Computed values

trigonal W4MoCAs4 (space group #156), -1.5% biaxial strain in the (11-20) plane by PBEsol => density of states N(E) averaged over approximately EF ± 0.2 eV 0.440 states/eV per atom, strain energy per atom 9.682 meV atom⁻¹, mean in-plane stress (negative in compression) -7.080 GPa
cubic spinel CuRh2O4, +1.5% uniaxial strain along [110] by PBEsol => volume per atom 10.9 A^3/atom; vs expt.: unstrained CuRh2O4 (I41/amd): volume = 10.76 Å³/atom (295 K, diffraction)
diamond (carbon) by WC => volume per atom 5.7 A^3/atom; vs expt.: volume = 5.67 Å³/atom (313 K, diffraction)
tetragonal Co4SiP8 (space group #88) by PBE => total magnetic moment per atom 0.00 μ_B/atom
IrCoSi2 (space group Pmn21) by LDA => enthalpy of formation -0.69 eV/atom
monoclinic SnMgGe2N4 (space group #8) by PBE => mh* (harmonic average over directions) 0.798 m_0
rock-salt manganese monoxide (space group #225) by PBEsol (remark: not the ground state) => density of states N(E) averaged over approximately EF ± 0.2 eV 0.524 states/eV per atom, average band velocity magnitude at EF 4.391 10⁵ m/s, spin polarisation in the vicinity of the Fermi level 30.03 %, highest spin magnetic moment among all atomic sites 4.130 Bohr magnetons; vs expt.: ordered moment = 4.79 μB (for Mn)
monoclinic Al4SnO8 (space group #12) by PBE+D3(BJ) => electron effective mass m* 0.41 m_0
zinc-blende ZnS (space group #216) by PBE => volume per atom 20.1 A^3/atom; vs expt.: volume = 19.09 Å³/atom (diffraction)
MgBi (space group P-6m2), +2% biaxial strain in the (0001) plane by LDA (remark: without LO-TO splitting) => highest optical phonon frequency at Γ 213 1/cm
SrCaTi2O6 (space group I-42m) by LDA => calculated E_gap 2.20 eV
orthorhombic Pb2HfSnO6 (space group #25) by HSE06 => calculated E_gap 3.88 eV
cubic Ga4O (space group #215) by PBE (remark: doubtful: it includes the strain energy of another functional's geometry) => enthalpy of formation -0.29 eV/atom
CuAu-I-type Ga2SbAs, +1.6% biaxial strain in the (100) plane by AM05 => lowest zone-centre optic mode frequency (negative when imaginary) 62.89 1/cm
hexagonal VReS2Te2 (space group #187), +1.5% biaxial strain in the (0001) plane by PBE+D3(BJ) => unit cell dimension a 3.306 Å, c lattice constant 12.14 Å, mass density 8.043 g/cm3, mean nearest-neighbor separation 2.542 Å, shortest center-to-vertex distance in the Te coordination polyhedron 2.705 Å, first-shell Te bond distance (max.) 2.705 Å
α-quartz beryllium fluoride (space group #152), +0.75% biaxial strain in the (0001) plane by GW (G0W0 from PBE) => calculated smallest direct gap 13.14 eV